With MACE-MPA-0 (machine-learned potential), we obtain for InScO3 (space group R-3c, no. 167) an atomic volume of 12.8 Å^3/atom.
Calculations on Co4GeSi3 (space group P21, no. 4) (at 10 GPa) with SevenNet-l3i5 (machine-learned potential) yield an atomic volume of 10.8 Å^3/atom.
Experiment gives unstrained CuGa2 (P4/mmm) a volume of 15.59 Å³/atom (diffraction). With LDA, we obtain for θ-CuGa2 (uniaxially strained by +1.5% along [110]) an atomic volume of 14.8 Å^3/atom.
As measured, InGaO3 (P63/mmc) has a volume of 11.42 Å³/atom (diffraction). With PET-OMat-S (machine-learned potential), we obtain for InGaO3 (space group C2/m, no. 12) an atomic volume of 12.1 Å^3/atom.
In the lab, unstrained Li2SO4 (P21/c) shows a volume of 11.70 Å³/atom (diffraction). Calculations on β-Li2SO4 (space group P21/c) (-2.25% uniaxial strain along [010]) with MACE-MPA-0 (machine-learned potential) yield an atomic volume of 12.3 Å^3/atom.
Calculations on BaPbZr2O6 (space group P4/mmm, no. 123) (at 5 GPa) with GGA-PBE yield an atomic volume of 14.6 Å^3/atom.
With PET-OMat-S (machine-learned potential), we obtain for AuCuSn2 (space group Pnnm) an atomic volume of 21.8 Å^3/atom.
Calculations on Li2NbBiO6 (space group R-3, no. 148) with GGA-PBEsol yield an atomic volume of 11.2 Å^3/atom.
Calculations on Ga3YN4 (space group P-43m) with GGA-PBEsol yield an atomic volume of 12.9 Å^3/atom.
Calculations on potassium metagermanate (K2GeO3) (space group C2/c, no. 15) with GGA-PBE yield an atomic volume of 19.8 Å^3/atom.
Calculations on Hf2ZrTiS8 (space group P2/m, no. 10) with PET-OMat-S+D3(BJ) (machine-learned potential) yield an atomic volume of 20.8 Å^3/atom.
With GGA-PBE, we obtain for TiVGa5 (space group Pmc21) (+2% biaxial strain in the (010) plane) an atomic volume of 16.6 Å^3/atom.